Calculations on hexagonal YRuP in P-62m with r²SCAN+SOC yield a formation energy per atom of -1.2 eV/atom.
Calculations on tetragonal SrCuCl4 in I4/mcm with r²SCAN (remark: not the ground state) yield a formation energy per atom of -1.8 eV/atom.
Calculations on monoclinic ordered VI0.75Br1.25 in Cm with r²SCAN+D3(BJ) (remark: not the ground state) yield a formation energy per atom of -1.3 eV/atom.
Calculations on MgZn2P2 in P-3m1 with r²SCAN yield a formation energy per atom of -0.5 eV/atom.
Calculations on rhombohedral ordered Sc0.5In0.5N in R3m with r²SCAN yield a formation energy per atom of -1.0 eV/atom.
Calculations on tetragonal FePt3 in I4/mmm with r²SCAN yield a formation energy per atom of -0.3 eV/atom. Measurements on FePt3 (Pm-3m) find a formation enthalpy of -82.6 kJ/mol (give or take 0.024).
Calculations on HfSnSe2Te2 in P3m1 with vdW-DF3-opt2 yield a formation energy per atom of -0.6 eV/atom.
Calculations on rhombohedral Ta2Nb3V in R-3m with PET-OMat-S (machine-learned potential) yield a formation energy per atom of 0.1 eV/atom.
With mBEEF, we obtain for K2Li2SeTe in P4mm a formation energy per atom of -1.3 eV/atom.
Calculations on orthorhombic Ba2AlSi3 in Imm2 with PBEsol+SOC (remark: doubtful: it includes the strain energy of another functional's geometry) yield a formation energy per atom of -0.4 eV/atom.
With rVV10, we obtain for TaNbCSe2 in C2/m a formation energy per atom of -0.8 eV/atom.
With HSE06, we obtain for YScAsTe in R3m a formation energy per atom of -1.6 eV/atom.
With r²SCAN, we obtain for monoclinic Cu5In in C2/m a formation energy per atom of 0.0 eV/atom.
With MS-PBEl, we obtain for orthorhombic NbV2Si in Ama2 (remark: doubtful: it includes the strain energy of another functional's geometry) a formation energy per atom of -0.4 eV/atom.
With r²SCAN, we obtain for trigonal dihafnium nitride in P-3m1 a formation energy per atom of -1.4 eV/atom.
With PET-MAD-S 1.6 (machine-learned potential), we obtain for rhombohedral Lu2AsTe in R-3m a formation energy per atom of -1.6 eV/atom.
Calculations on triclinic Cs2InBiIBr5 in P1 with r²SCAN (remark: doubtful) yield a formation energy per atom of -1.4 eV/atom.
With rMS-RPBEl, we obtain for monoclinic Li2LaBiTe4 in P2/m a formation energy per atom of -1.0 eV/atom.
With PET-MAD-S 1.6 (machine-learned potential), we obtain for tetragonal CsSn2F5 in I4/mmm a formation energy per atom of -2.5 eV/atom.
With PET-OMat-S (machine-learned potential), we obtain for RbKMg2Sb2 in P4mm a formation energy per atom of -0.6 eV/atom.
Calculations on trigonal Pd3MgIn2 in P-3m1 with OFR2 yield a formation energy per atom of -0.6 eV/atom.
With r²SCAN, we obtain for trigonal Ca3S2Se in P-3m1 a formation energy per atom of -2.4 eV/atom.
With r²SCAN+rVV10, we obtain for MnReGa2Si2 in Imma (remark: doubtful: it includes the strain energy of another functional's geometry) a formation energy per atom of -0.2 eV/atom.
With HSE06, we obtain for rhombohedral Lu2NS in R3m a formation energy per atom of -1.9 eV/atom.
With r²SCAN, we obtain for PdAl2 in P-62m a formation energy per atom of -0.6 eV/atom.
With PET-MAD-S 1.6 (machine-learned potential), we obtain for tetragonal ordered Cs0.5Rb0.5CdAs in P4mm a formation energy per atom of -0.5 eV/atom.
With r²SCAN, we obtain for SnPtS3Se in Cm (remark: doubtful: it includes the strain energy of another functional's geometry) a formation energy per atom of -0.5 eV/atom.
Calculations on triclinic Cd2Mg3ZnS6 in P1 with GGA-PBEsol yield a formation energy per atom of -1.1 eV/atom.
Calculations on YAg3Ge in P4mm with r²SCAN yield a formation energy per atom of -0.2 eV/atom.
With r²SCAN, we obtain for tetragonal AlGaSe5 in I-4 a formation energy per atom of -0.6 eV/atom.
With rVV10, we obtain for tetragonal PtAuSn4 in P4/mmm a formation energy per atom of -0.3 eV/atom.
With PET-OMat-S+D3(BJ) (machine-learned potential), we obtain for CuInI4 in I-4 a formation energy per atom of -0.7 eV/atom.